Calculations on BaNi4O8 in R-3m, rhombohedral with r2SCAN-L (remark: doubtful: it includes the strain energy of another functional's geometry) yield a formation energy per atom of -1.4 eV/atom.

With HSE06, we obtain for Lu3HfN4 in Cmmm a DOS near EF (about ±0.2 eV) of 0.108 states/eV per atom.

With PBEsol, we obtain for Sr2Pd4As3Pb in P-4m2, tetragonal (biaxial ε∥ = -2.25%, (110) plane) a DOS near EF (about ±0.2 eV) of 0.533 states/eV per atom and a mean in-plane stress (negative in compression) of -2.571 GPa.

Calculations on Sc2Ga4AlInO12 in C2, monoclinic (-2% strain applied along the [100] axis) with PET-OMat-S (machine-learned potential) yield a volume of 12 A^3/atom.

With HSE06, we obtain for Al5Sb3Se3 in Pmm2, orthorhombic a computed energy gap of 1.4 eV.

Calculations on Ni5AuIn9 in P31m with r2SCAN yield a volume of 18 A^3/atom.

With rVV10, we obtain for C4H12Br2CuN20 in P4nc, tetragonal a total magnetic moment per atom of 0.0 μB/atom.

Calculations on PS3F in Pc, monoclinic (biaxial ε∥ = +3.6%, (100) plane) with LDA yield an effective mass of electrons of 1.74 m_0.

With HSE06, we obtain for Ba6SnO8 in Fm-3m, cubic an effective mass of electrons of 0.43 m_0.

With PBEsol, we obtain for LaTaN2O in Fmmm, orthorhombic (biaxial ε∥ = +0.5%, (100) plane) a volume of 13 A^3/atom.

Calculations on Sc4SiGeSe2 in P2/m with r2SCAN yield a DOS near EF (about ±0.2 eV) of 0.169 states/eV per atom.

With r2SCAN, we obtain for ThCr2Si2-type BaRh2As2 a unit cell dimension a of 4.053 angstrom, a c of 13.03 angstrom, a density of 7.646 g/cm^3 and an average nearest-neighbor distance ⟨dNN⟩ of 2.644 angstrom. In experiments on it, a = 4.056, c = 12.797 Å (tetragonal ThCr2Si2 type, 293 K, single crystal X-ray diffraction).